{"formula": "Br₃ClH₃I₂Y₃", "sg": "Cm", "case": "in the unit cell of Ac₃H₃I₂ClBr₃", "xc": "r2SCAN+D3(BJ)", "min. optical phonon freq. at Γ (imag. as negative) [cm^-1]": 56.21}
{"formula": "H₂HfSe", "sg": "I4mm", "xc": "r2SCAN meta-GGA", "V/N [A^3/atom]": 12.8}
{"formula": "AsGaInN", "sg": "Pmn2₁", "case": "-2% biaxial strain parallel to (001)", "xc": "GGA-PBEsol", "min. optical phonon freq. at Γ (imag. as negative) [cm^-1]": 64.89}
{"formula": "rhombohedral aluminum carbide", "case": "under uniaxial strain of +3% in the [11-20] direction, other dimensions fixed", "experiment": "unstrained Al4C3 (R-3m): band gap = 2.3 eV (single crystal, optical absorption)", "xc": "evGW0@r2SCAN", "calculated energy gap [eV]": 1.83}